DFT results

Calculations on AlLaSr2O5 in Pbcm with r2SCAN meta-GGA yield a formation energy of -3.33 eV/atom.
Calculations on B4O5S in P1 with HSE06 hybrid DFT yield a theoretical least direct gap of 5.70 eV.
With r2SCAN meta-GGA, we obtain for the (023) surface plane of Ti4BN2 in Cmcm a work function of 3.61 eV.
Calculations on Mn2GeC in P63/mmc with r2SCAN meta-GGA yield a largest atomic moment of 2.10 μB, a magnetisation of 0.00 T, a size of the spin polarisation at Fermi level of 0.00 % and a lead of parallel spins over the best other order of -62 meV per magnetic atom.
With DFT (PBEsol), we obtain for the (001) surface plane of Co2Zr6C5N in Pmmm a surface energy of 1.96 J/m2.
With r2SCAN meta-GGA, we obtain for Ga2O in Pca21 a formation energy of -1.12 eV/atom. In experiments on Ga2O (phase not stated), the formation enthalpy is -347.5 kJ/mol (298 K).
With r2SCAN+U+rVV10, we obtain for FeBr2 in Pnma a volume of 25.1 Å³/atom. When FeBr2 (P-3m1) is measured, the volume is 25.63 Å³/atom (293 K, diffraction).
Calculations on AlMn3Ti4 in P4/mmm with r2SCAN meta-GGA yield a volume of 14.2 Å³/atom.
With r2SCAN+rVV10, we obtain for BiGeSe4 in P63/mmc a density of 6.53 g/cm³, an energy above competing phases of 281 meV/atom, a cohesive energy of 2.95 eV/atom and a states at Fermi level of 0.37 per eV per atom.
With r2SCAN+rVV10, we obtain for TaSnAlO6 in P21212 a formation energy of -2.82 eV/atom.
With r2SCAN meta-GGA, we obtain for pyrite-type SiN2 a volume of 7.3 Å³/atom.
Calculations on Nb2AlScTe6 in P-3m1 with r2SCAN+rVV10 yield a formation energy of -0.75 eV/atom.